Computed values

Formula	Symmetry	Case	Theory	Remark	Result	experiment
(001) Rh₃W surface	Pmmn	14.2 Å film	rev-vdW-DF2	-	workfunction 5.03 eV	-
TaMo3	P4/mmm	Pb substituting for Mo (site 1 of 4), 1 in 24	r2SCAN+SOC	doubtful: it includes the strain energy of another functional's geometry	substitution energy E_sub 2.82 eV	-
Ag₂MgSe₄Si	I4̄2m	Cu substituting for Ag, 25% Cu	HSE06	-	computed maximum gap around the Fermi energy 1.843 eV; computed gap between the highest occupied and lowest unoccupied levels 1.843 eV	-
(010) AgInMg₂Se₄ surface	Cm	10.6 Å film	BLYP	-	electron affinity χ 3.96 eV	-
NaORb	P4/nmm	neutral Rb monovacancy, 24-atom cell, from the pure elements	LDA	doubtful: it includes the strain energy of another functional's geometry	E_form 2.21 eV	-
(100) CdSSe₂Zn₂ surface	I4̄m2	10.0 Å film	BLYP	-	electron affinity χ 3.93 eV	-
SrCuGe2	P21/m	-	PBEsol	-	length of lattice vector a 4.412 angstrom; cell parameter along the b axis 4.120 angstrom; lattice parameter c 9.130 angstrom; crystallographic density Dx 6.114 g cm⁻³; mean nearest-neighbour distance 2.631 angstrom; mean separation ⟨d⟩ between germanium and its 3 closest neighbors 2.481 angstrom	-
Ba₃In₅	P6₃/mmc	Pb substituting for In (3-fold site), 1 in 20	PBEsol	-	D(E) averaged from about 0.4 eV below to about 0.4 eV above EF 0.538 states/eV per atom	-
(100) Cu₂SnTe₃ surface	Imm2	4.3 Å film	r2SCAN	-	mean nearest-neighbour distance 2.550 angstrom; slab thickness between the outermost nuclei 2.725 angstrom; shortest interatomic distance d_min 2.510 angstrom	-
RhSn₂	I4/mcm	Ga substituting for Sn, 1 in 16	HSE06	-	substitution energy E_sub -0.04 eV	-
At₂Cd	R3̄m	freestanding sheet, 4 layers	LDA	-	reciprocal of the direction-averaged inverse hole effective mass 0.457 m_e	-
Ca₂CuF₈Sr	P1̄	neutral interstitial H atom, 36-atom cell	r2SCAN	-	computed maximum gap around the Fermi energy 3.058 eV; computed gap between the highest occupied and lowest unoccupied levels 0.000 eV	-
K2Pd2CoS4	Fmmm	(110) surface, 7.9 Å film	PBEsol	-	magnetic moment 0.26 μB/atom	-
(100) PScSr surface	P4/nmm	10.4 Å film	MS1	-	workfunction 3.16 eV	-
FeMnNi₄Pt₂	Pmm2	neutral Ni monovacancy (site 4 of 4), 32-atom cell, from the pure elements	rMS-RPBEl	doubtful: it includes the strain energy of another functional's geometry	E_form 2.05 eV	-
AsNOSi₂	P2₁	-	r2SCAN	-	average volume per atom 15.5 Å^3/atom	-
AlBBiGa₄N₄Sb	Cm	-	r2SCAN	-	mean separation ⟨d⟩ between antimony and its 4 closest neighbors 2.585 angstrom; mean separation ⟨d⟩ between bismuth and its 4 closest neighbors 2.599 angstrom	-
As₂GeTe₄	R3̄m	In substituting for As, 1 in 8	SCAN+rVV10	-	computed maximum gap around the Fermi energy 0.332 eV; computed gap between the highest occupied and lowest unoccupied levels 0.332 eV	-
B₄HfIr₃	P6₃/m	neutral Ir antisite on the Hf site, 32-atom cell	r2SCAN	-	average nearest-neighbor outward relaxation at the defect site -0.028 angstrom; maximum host-atom displacement 0.206 angstrom	-
Rb2Sb2Al2O7	P-3m1	Cl substituting for O (5-fold site), 1 in 14	SevenNet-0 (machine-learned potential)	-	substitution energy E_sub 2.02 eV	-
ordered PtS₀.₇₅Se₁.₂₅	Cm	freestanding sheet, 2 layers	r2SCAN+D3(BJ)	-	computed direct band gap 1.038 eV	-
PtS₆SnTi	R3	freestanding sheet, 2 layers	r2SCAN+rVV10	-	average electron effective mass 1.01 m_e	-
(110) AlO₂Rb surface	I4̄2d	7.9 Å film	r2SCAN	-	electron affinity χ 1.39 eV	-
Ag₅O₆Pb₂	P3̄1m	neutral interstitial He atom, 39-atom cell	HSE06	-	D(E) averaged from about 0.4 eV below to about 0.4 eV above EF 0.077 states/eV per atom	-
AsGa₅NP₃	R3m	-	PBEsol	-	average volume per atom 18.8 Å^3/atom	-
ordered LaAg₂In₀.₅Ga₁.₅	P4̄m2	-	r2SCAN	-	length of lattice vector a 4.476 angstrom; lattice parameter c 10.96 angstrom	-
(100) FePdPtV surface	I4̄m2	5.6 Å film	r2SCAN	doubtful	workfunction 4.37 eV	-
(110) AuSb surface	Fm3̄m	4.0 Å film	PBEsol	-	workfunction 4.38 eV	-
HfPt4S4Se6	C2/m	sheet, 1 layer	HSE06+D3(BJ)	doubtful: it includes the strain energy of another functional's geometry	E_f -0.56 eV atom⁻¹	-
CaTi2O4-type Al₂MgO₄	-	-	rigid-ion Morse (force field)	-	bulk elastic modulus 233 GPa	bulk modulus = 204 GPa (powder, X-ray diffraction in a helium-loaded diamond anvil cell)
BiInOSc₄	P2₁/m	Mo substituting for Sc (site 1 of 3), 1 in 16	r2SCAN	-	length of lattice vector a 6.017 angstrom; cell parameter along the b axis 6.009 angstrom; lattice parameter c 8.492 angstrom; mean dopant–nearest-neighbour distance 2.854 angstrom; relative change in volume per atom -0.376 %	-
(110) PbSr₃Te₄ surface	P4/mmm	13.1 Å film	r2SCAN	-	IP 4.80 eV	-